Simulation summary

Ta3Pt4 (space group I4/mmm), (110) surface, 11.9 Å film
functional: HSE06
calculated E_gap: 0.00 eV

AsP, germanium substitutional on arsenic (Ge(As)) in a sheet, 25% Ge
functional: r2SCAN
thickness excluding van der Waals radii: 1.534 Å
mean dopant-site bond length (CN = 3): 2.376 Å
change in the in-plane area per atom: 3.070 %

NiSi2 (space group Fm-3m), Sc substituting for Ni, 1 in 8
functional: LDA
density of states N(E) averaged over approximately EF ± 0.4 eV: 0.334 states/eV per atom

Sc4RhNi2 (space group R-3m), (0001) surface, 7.2 Å film
functional: TASK
density of states N(E) averaged over approximately EF ± 0.2 eV: 0.550 states/eV per atom

ZrAlMoN3 (space group I4mm), (110) surface, 6.5 Å film
functional: PBEsol
WF: 3.13 eV

NiAgCu2 (space group R-3m)
functional: PBEsol
bulk modulus K: 163 GPa

rhombohedral Ni3Se2
functional: r2SCAN+rVV10
volume per atom: 14.7 Å^3/atom
experiment: volume = 15.21 Å³/atom (diffraction)

HfTi3Ni2Si4 (space group Amm2)
functional: PBEsol
formation energy per atom: -0.82 eV per atom

MgC2 (space group P4_2/mnm), bismuth substitutional on magnesium (Bi(Mg)), 1 in 16
functional: MACE-MPA-0 (machine-learned potential)
remark: doubtful: the cell isn't fully relaxed
energy of substitution: 3.80 eV

CaNb2IrPt (space group Fmm2)
functional: PBEsol
volume per atom: 20.5 Å^3/atom

CaAuZnGa2 (space group Imm2), neutral Ga vacancy (5-fold site), 25-atom cell
functional: WC
density of states N(E) averaged over approximately EF ± 0.4 eV: 0.405 states/eV per atom

Hf2TiNbN4 (space group I-4m2), (100) surface, 8.8 Å film
functional: PBEsol
E_surf: 1.60 J/m2